First-principles data

## UCs₂O₂Cl₄ (C2/m), (010)-plane biaxial strain: +4.5%
DFT-HSE06 results
calculated band-gap energy: 4.26 eV

## WSe₂ (R3̄m)
DFT-HSE06 results
calculated band-gap energy: 0.00 eV
measured: WSe2 (phase not stated): band gap = 1.2 eV (multilayer, approximate)

## wurtz-kesterite ZnAg₂SiS₄, -1.5% [010] uniaxial strain
GLLB-SC results
calculated band-gap energy: 3.25 eV
measured: unstrained ZnAg2SiS4 (monoclinic, Pc): band gap = 3.28 eV (direct)

## GaBr₂ (C2/m), P = 1.5 GPa
r²SCAN+rVV10 results
calculated band-gap energy: 2.75 eV

## PdSrH₆ (R3̄m)
DSH results
calculated band-gap energy: 3.22 eV

## InAl2C (P63/mmc), at 2 GPa
OFR2 results
calculated band-gap energy: 0.00 eV

## Hg₃BeS₄ (R3m)
DFT-r2SCAN results
calculated band-gap energy: 0.36 eV

## CaBaNH (P6₃mc)
Hartree-Fock results
calculated band-gap energy: 8.75 eV

## In₅LiS₄Se₄ (P4̄2m), +2% strain along the [110] axis, no transverse cell relaxation
evGW0@r²SCAN results
calculated band-gap energy: 2.32 eV

## AlKSe₂O₈ (P3̄m1), P = 8 GPa
DFT-HSE06 results
calculated band-gap energy: 5.43 eV

## InCaSb (P6₃/mmc), P = 2 GPa
DFT-r2SCAN results
calculated band-gap energy: 0.00 eV

## SiCl3 (R-3)
HSE06+D3 results
calculated band-gap energy: 6.40 eV

## TiIn₂S₃ (P2₁/m)
rev-vdW-DF2 results
calculated band-gap energy: 0.00 eV

## AuRhGeS4 (Imma), -2.25% biaxial strain in the (100) plane
DFT-HSE06 results
calculated band-gap energy: 1.29 eV

## LiNCO (R3m)
GW (G₀W₀@r²SCAN) results
calculated band-gap energy: 8.10 eV

## Zn4P6N12S (I-43m)
TASK results
calculated band-gap energy: 5.80 eV

## Zr8Rh (I4/mmm), on the lattice of Nb8Rh
DFT-r2SCAN results
calculated band-gap energy: 0.00 eV

## VTiHfTe₆ (P3m1), (0001)-plane biaxial strain: +0.8%
r²SCAN+D3(BJ) results
calculated band-gap energy: 0.00 eV

## Ba3ZnO4 (Amm2)
DFT-HSE06 results
calculated band-gap energy: 2.83 eV

## B₂Sb₃N₄P (I4̄m2)
DFT-PBEsol results
calculated band-gap energy: 0.00 eV

## HBr (I4mm)
HSE06@PBE results
calculated band-gap energy: 5.41 eV

## Rh2O3(II)-type Fe₂O₃ (Pbcn)
DFT-HSE06 results
calculated band-gap energy: 2.18 eV
measured: Fe2O3 (hematite (corundum type), R-3c): band gap = 2.0 eV (literature experiment)

## VRbBr₆ (F4̄3m), +3% [001] uniaxial strain
BLYP results
calculated band-gap energy: 0.30 eV

## CuCNS (P63mc), +1.12% shear strain between [0001] and [11-20]
mTASK results
calculated band-gap energy: 2.96 eV
measured: unstrained CuCNS (P63mc): band gap = 3.6 eV